Calculated properties

In experiments on Pt1 S1 Sb1 (P213), the band gap is 0 eV (a metal, no gap). Calculations on Pt1 S1 Sb1 in P2_13 (compare: mixture) with LDA yield a calculated LDA band gap of 0.00 eV. Calculations on Cu2 La1 Mg1 in P6_3/mmc (compare: mixture) with LDA yield a calculated LDA band gap of 0.00 eV. As measured, Ge2 Sc1 (Cmcm) has a band gap of 0 eV (a metal, no gap). Calculations on Ge2 Sc1 in Cmcm (compare: mixture) with LDA yield a calculated LDA band gap of 0.00 eV. In the lab, HfSi2 (Cmcm) shows a band gap of 0 eV (metallic, no gap). With LDA, we obtain for C49 HfSi2 in Cmcm (compare: mixture) a calculated LDA band gap of 0.00 eV. Calculations on Co3 Fe2 Ge1 in P-3m1 (compare: mixture) with LDA yield a calculated LDA band gap of 0.00 eV. With LDA, we obtain for chalcopyrite MgGeAs2 (compare: mixture) a calculated LDA band gap of 0.74 eV.